Simulation summary

crystal  space group  case  functional  remark  result  measured
CrN₅Ta₂V₂  P3m1  -  PBE+SOC  -  density of states within about 0.4 eV of the Fermi level 0.287 states/eV per atom  -
C₅Mo₂NbW₂  P3m1  titanium on the tungsten site (site 2 of 2), 1 in 8  r2SCAN+rVV10  -  density of states within about 0.4 eV of the Fermi level 0.365 states/eV per atom  -
GdRbS₂  R3̄m  (112̄0) slab, 8.1 Å film  DFT (PBEsol)  -  mean distance to the nearest neighbour 2.794 Å; distance between the film's outermost nuclei 6.574 Å; shortest distance between two atoms 2.590 Å  -
CoMnS₂  P3̄m1  -  DFT (PBE)  doubtful  mean Fermi velocity 3.191 10⁵ m/s  -
GeO₈Si₂Sn  C2  -  DFT (PBEsol)  -  mean distance from Ge to its 4 nearest neighbours 1.743 Å; mean distance from Sn to its 4 nearest neighbours 1.945 Å  -
MnRbTe₂  I4̄m2  (100) slab, 8.6 Å film  PET-OMat-S (machine-learned potential)  -  surface energy 0.22 J/m2  -
6H-CSi  P6₃mc  arsenic on the carbon site (site 1 of 3), 1 in 24  DFT (PBEsol)  -  substitution energy 3.80 eV  -
Bi₃SbTe₆  Cm  2D slab, 2 layers  DFT-LDA  -  electron affinity 4.65 eV  -
LaYGa2O6  I-42m  -  MACE-MPA-0 (machine-learned potential)  -  volume 11.7 Å³/atom  -
GeSeSnTe  Cm  -  DFT (PBEsol)  -  volume 26.4 Å³/atom  -
rock salt NTi  -  chlorine on the nitrogen site, 1 in 16  DFT (PBEsol)  -  lattice constant a 4.260 Å; mean distance from the doped site to its 6 nearest neighbours 2.361 Å; change in volume per atom 4.016 %  -
defect chalcopyrite Ga₂Se₄Zn  I4̄  -  DFT (r2SCAN)  -  hole mass (harmonic mean over directions) 0.349 m_e; highest zone-centre vibration of the computed cell 254.1 cm⁻¹  -
C₂Hf₂N₃Nb₂Ti  Imm2  -  DFT (PBE)  doubtful: it includes the strain energy of another functional's geometry  energy of mixing from Ti3Nb2C2N3 and Hf3Nb2C2N3 in the Imm2 structure 7.270 meV/atom  -
Li2MnO2  P-3m1  (0001) surface, 10.5 Å film  PBE+U  -  largest spin moment on one atom 4.505 μB  -
InGaS2  -  sheet  PW91  doubtful  ionization energy 6.46 eV  -
Li4Zn4AsP3  P-43m  -  DFT (PBE)  -  volume 16.3 Å³/atom  -
Fe₃Ni  Fm3̄m  (110) slab, 6.0 Å film  MEAM (force field)  -  surface energy 2.21 J/m2  -
CoRu  P4/mmm  (110) slab, 10.8 Å film  DFT (PBEsol)  -  work function 5.02 eV  -
BaSrHf2O6  I-42m  -  DFT (PBE)  -  energy of formation -3.40 eV/atom  -
ordered In₀.₅Al₀.₅Bi  Amm2  (010) slab, 12.1 Å film  PBE+D3(BJ)  doubtful: it includes the strain energy of another functional's geometry  surface energy 0.55 J/m2  -
NTa  -  (112̄0)-cut slab, about 7 Å thick, with Mo for the outermost Ta  HSEsol  -  largest spin moment on one atom 0.341 μB  -
HfZrO4  P21  (001) surface, 10.5 Å film  hybrid DFT (HSE06)  -  calculated smallest direct gap 3.315 eV  -
CNSc₂  P4/mmm  -  hybrid DFT (HSE06)  -  calculated band gap 0.00 eV  -
zinc blende AsGa  F4̄3m  -  HSE06@PBE  -  calculated band gap 1.13 eV  band gap 1.43 eV (bulk)
HfSSi  P4/nmm  -  DFT (r2SCAN)  doubtful: it includes the strain energy of another functional's geometry  energy of formation -1.27 eV/atom  -
1T-S₂Ta  P3̄m1  -  MACE-MPA-0 (machine-learned potential)  doubtful: it includes the strain energy of another functional's geometry  energy of formation -1.03 eV/atom  S2Ta (P63/mmc): formation enthalpy -354 kJ/mol (powder, Kubaschewski's thermochemical tables)
As₄Ga₃In₃P₂  P2  carbon on the phosphorus site, 1 in 4  PBE+D3  doubtful: it includes the strain energy of another functional's geometry  substitution energy 2.95 eV  -
WO3  Pm-3m  neutral H interstitial, 32-atom cell  revPBE  -  net spin moment of the cell 1 μB; largest spin moment on one atom 0.892 μB  -
Mn2RuGe  Ama2  -  PET-OMat-S (machine-learned potential)  without LO-TO splitting  top optical phonon 282 cm-1  -
Ce₃HfO₈  Pm3̄m  -  DFT (PBE)  -  mean electronic relative permittivity 7.388; long-wavelength refractive index (mean over directions) 2.718; birefringence (extraordinary less ordinary index) 0.000  -
AlO₆ScY₂  -  (112̄0)-cut slab, about 8 Å thick, with Se for the outermost O  WC  -  electron affinity 4.24 eV  -
TiSi  Cmmm  (010) surface, 6.2 Å film  DFT (PBE)  -  work function 3.63 eV  -